{"compound": "Ga8Mn4La", "space_group": "I4/mmm, tetragonal", "method": "PW91", "net spin moment [μ_B/atom]": 0.69}
{"compound": "LaCeBr6", "space_group": "P-6", "system": "+2% uniaxial strain along [11-20]", "method": "PBE", "net spin moment [μ_B/atom]": 0.12}
{"compound": "full-Heusler SnMnNi2", "system": "biaxially strained by -1.5% in the (111) plane", "method": "PBE", "net spin moment [μ_B/atom]": 1.01, "measured": "unstrained SnMnNi2 (L2_1 Heusler, Fm-3m): saturation moment per atom = 1 μB (3 K, SQUID M(H) extrapolated from 7 T)"}
{"compound": "Cu5CoPdMn", "space_group": "Pmm2, orthorhombic", "method": "PBEsol", "net spin moment [μ_B/atom]": 0.64}
{"compound": "NiBa3O4F", "space_group": "I4/mcm, tetragonal", "method": "PBE+U", "net spin moment [μ_B/atom]": 0.00}
{"compound": "FeBi2ScO6", "space_group": "R3, rhombohedral", "system": "uniaxially strained by -1.5% along [0001]", "method": "SCAN", "remark": "not the ground state", "net spin moment [μ_B/atom]": 0.50}
{"compound": "VTiBa2O6", "space_group": "P4/mmm, tetragonal", "method": "PBEsol", "net spin moment [μ_B/atom]": 0.07}
{"compound": "AgCrP2Se6", "system": "sheet", "method": "LDA", "net spin moment [μ_B/atom]": 0.30}
{"compound": "C14 Fe2Hf", "space_group": "P6_3/mmc, hexagonal", "system": "under an applied pressure of 15 GPa", "method": "LDA (VWN)", "net spin moment [μ_B/atom]": 0.44, "measured": "Fe2Hf (Fd-3m) at ambient pressure: net moment = 1.12 μB/atom (at 4.2 K)"}
{"compound": "BaVO2S", "space_group": "Pmm2", "system": "spins ferromagnetic", "method": "PBEsol", "net spin moment [μ_B/atom]": 0.16}
{"compound": "Re2K3OBr10", "space_group": "I4/mmm, tetragonal", "system": "uniaxially strained by -2% along [001]", "method": "PBE", "net spin moment [μ_B/atom]": 0.18}
{"compound": "Mn4LiO8", "space_group": "R-3m, rhombohedral", "system": "uniaxially strained by +2% along [0001]", "method": "PBEsol", "net spin moment [μ_B/atom]": 0.85}
{"compound": "MnMoP2", "space_group": "P-6m2", "system": "at 3 GPa", "method": "LDA", "net spin moment [μ_B/atom]": 0.00}
{"compound": "CoRh", "space_group": "R-3m, rhombohedral", "method": "r2SCAN", "net spin moment [μ_B/atom]": 1.39}
{"compound": "Fe2BiScO6", "space_group": "R3, rhombohedral", "system": "under an applied pressure of 3 GPa", "method": "PBE", "net spin moment [μ_B/atom]": 0.00}
{"compound": "Ba2CuS3", "space_group": "P-6", "method": "PBE", "net spin moment [μ_B/atom]": 0.16}
{"compound": "VTiO4", "space_group": "I-4m2, tetragonal", "system": "starting structure Pmn2_1", "method": "LDA", "net spin moment [μ_B/atom]": 0.13}
{"compound": "spinel V2AlO4", "space_group": "Fd-3m, cubic", "method": "LDA", "net spin moment [μ_B/atom]": 0.07}
{"compound": "MnMgOSe", "space_group": "Pm, monoclinic", "system": "(010) plane strained biaxially by +2%, remaining dimensions unchanged", "method": "PBEsol", "net spin moment [μ_B/atom]": 0.00}
{"compound": "CoCO3", "space_group": "R-3c", "system": "+3% uniaxial strain along [0001]", "method": "HSE06", "net spin moment [μ_B/atom]": 0.00}
{"compound": "manganese dioxide", "space_group": "P4_2nm, tetragonal", "system": "under an applied pressure of 12 GPa", "method": "HSE06", "net spin moment [μ_B/atom]": 0.00}
{"compound": "CoF2", "space_group": "P42/mnm", "method": "WC", "net spin moment [μ_B/atom]": 0.00}
{"compound": "CrBaSb2", "space_group": "I4/mmm, tetragonal", "system": "uniaxially strained by -2.25% along [001]", "method": "PBEsol", "net spin moment [μ_B/atom]": 0.00}
{"compound": "Mn3AlC", "space_group": "Pm-3m", "method": "TPSS", "net spin moment [μ_B/atom]": 1.26, "measured": "saturation moment per atom = 0.75 μB (cubic perovskite)"}